Calculated properties

CaMgPd2O6 (space group Amm2) was studied in SevenNet-l3i5+D3(BJ) (machine-learned potential), where its volume equals 10.9 Å³/atom.
Within PET-OMAD-S (machine-learned potential), ScVO₄ (space group No. 13) is found to have a volume of 10.0 Å³/atom. Experiment gives ScVO4 (I41/amd) a volume of 11.79 Å³/atom (296 K, diffraction).
Within PET-OMat-S (machine-learned potential), RbPbSbCl₆ (space group No. 149) (under an applied pressure of 0.5 GPa) is found to have a volume of 35.6 Å³/atom.
Within GAM, ordered Ca₂PCl₀.₅Br₀.₅ (space group No. 10) is found to have a volume of 27.1 Å³/atom.
HfZrV10 (space group C2/m) (+0.8% biaxial strain in the (001) plane) was studied in r2SCAN meta-GGA, where its volume equals 14.9 Å³/atom.
VW (space group P4/nmm) was studied in r2SCAN meta-GGA, where its volume equals 14.5 Å³/atom.
ordered Sn₀.₀₆₂₅Ge₀.₇₅Si₀.₁₈₇₅ (space group No. 156) ((0001) in-plane biaxial strain of -3%) was studied in DFT-LDA, where its volume equals 21.4 Å³/atom.
ordered In₀.₇₅Al₀.₂₅P₀.₇₅As₀.₂₅ (space group No. 38) ((010) in-plane biaxial strain of +1.2%) was studied in SCAN+rVV10, where its volume equals 25.1 Å³/atom.
Within GGA-PBEsol, FeNi₃Al₄ (space group No. 123) is found to have a volume of 11.6 Å³/atom.
BaMgPd2Zn2 (space group P-3m1) (+1% biaxial strain in the (11-20) plane) was studied in WC, where its volume equals 21.1 Å³/atom.
Within r2SCAN+rVV10, GeNb₃C₃Sn (space group No. 25) ((001) in-plane biaxial strain of +1.5%) is found to have a volume of 17.0 Å³/atom.
Within r2SCAN meta-GGA, ordered K₀.₅Rb₀.₅HF₂ (space group No. 97) (under an applied pressure of 2 GPa) is found to have a volume of 13.6 Å³/atom.
Within HSE06 hybrid DFT, CsMgN₃O₆ (space group No. 146) is found to have a volume of 14.1 Å³/atom.
Ba2TlVO6 (space group Fm-3m) was studied in SCAN, where its volume equals 14.0 Å³/atom.
MgCN₂ (space group No. 194) was studied in PET-OMat-S (machine-learned potential), where its volume equals 11.2 Å³/atom.
Sc₂PtPd (space group No. 123) was studied in TM, where its volume equals 17.6 Å³/atom.
BaMg₄Ga₂Sn (space group No. 123) was studied in PET-OMAD-S (machine-learned potential), where its volume equals 25.3 Å³/atom.
Within r2SCAN-L, AlP (space group No. 136) is found to have a volume of 21.2 Å³/atom.
Within TPSS, Ta₂WTi (space group No. 216) is found to have a volume of 16.9 Å³/atom.
Within HSE12, CaOsPtSi₂ (space group No. 119) is found to have a volume of 16.8 Å³/atom.
Within HSE06 hybrid DFT, Co₄GaAl₂Sn (space group No. 47) (remark: doubtful) is found to have a volume of 12.6 Å³/atom.
Within r2SCAN meta-GGA, GaB3Sb2As2 (space group Cm) (-2% uniaxial strain along [010]) is found to have a volume of 17.8 Å³/atom.
SrWO₄ (space group No. 166) was studied in N12, where its volume equals 12.0 Å³/atom.
HgO (space group No. 154) was studied in HSE06+D3, where its volume equals 17.2 Å³/atom. In experiments on HgO (Imm2), the volume is 16.13 Å³/atom (diffraction).